Formula  Space group  System  Functional  Result  measured
CaZn3Ga  I4mm  Li substituting for Ga, 1 in 5  PBEsol  electronic density of states near the Fermi level (within about 0.4 eV) 0.430 states/eV per atom  -
PdCu6Zn  P-6m2  Cd substituting for Pd, 1 in 6  r²SCAN+rVV10  electronic density of states near the Fermi level (within about 0.4 eV) 0.311 states/eV per atom  -
SnNiZr<sub>4</sub>  P4/mcc, tetragonal  V<sub>Sn</sub>[0] center, 24-atom host supercell  PBEsol  electronic density of states near the Fermi level (within about 0.4 eV) 1.256 states/eV per atom  -
Al<sub>4</sub>ZnIr<sub>5</sub>  P4/mmm, tetragonal  Ge<sub>Al</sub> center (8-fold site), 1 out of 16  mBEEF  electronic density of states near the Fermi level (within about 0.4 eV) 0.214 states/eV per atom  -
ErMn2Si2  I4/mmm  -  PBEsol  electronic density of states near the Fermi level (within about 0.4 eV) 1.667 states/eV per atom; spin polarisation of the electronic states near the Fermi level -66.28 %; highest spin moment of any atom 2.569 Bohr magnetons  ordered moment 8.9 μB (for Er, 1.8 K, neutron powder diffraction)
IrRu<sub>2</sub>Si<sub>3</sub>  P4/mmm, tetragonal  V<sub>Ru</sub>[0] center, 24-atom host supercell  LDA  electronic density of states near the Fermi level (within about 0.4 eV) 0.409 states/eV per atom  -
NbCoGe  Pnma  -  LDA  electronic density of states near the Fermi level (within about 0.4 eV) 0.628 states/eV per atom  -
RuTiSi  Pnma, orthorhombic  Al<sub>Si</sub> center, 1 out of 8  mBEEF  electronic density of states near the Fermi level (within about 0.4 eV) 0.458 states/eV per atom  -
InAl2PAs2  C2/m  -  r2SCAN  electronic density of states near the Fermi level (within about 0.4 eV) 0.348 states/eV per atom  -
GeSb<sub>2</sub>Te<sub>4</sub>  R-3m, rhombohedral  I<sub>Te</sub> center (next to 3 Ge and 3 Te), 1 out of 16  PBEsol  electronic density of states near the Fermi level (within about 0.4 eV) 0.459 states/eV per atom  -
Sc<sub>3</sub>GeS<sub>2</sub>  P-3m1, trigonal  Bi<sub>Ge</sub> center, 1 out of 4  r²SCAN+rVV10  electronic density of states near the Fermi level (within about 0.4 eV) 0.396 states/eV per atom  -
Al<sub>5</sub>Mn  P2<sub>1</sub>/m, monoclinic  Pb<sub>Al</sub> center (site 4 of 4), 1 out of 30  PBEsol  electronic density of states near the Fermi level (within about 0.4 eV) 0.516 states/eV per atom  -